CsV4Se8O24Cl (I4): calculated and measured properties

Volume
- calculated, r²SCAN+U: 15.6 Å³/atom
- expt.: 15.24 Å³/atom (100 K, diffraction)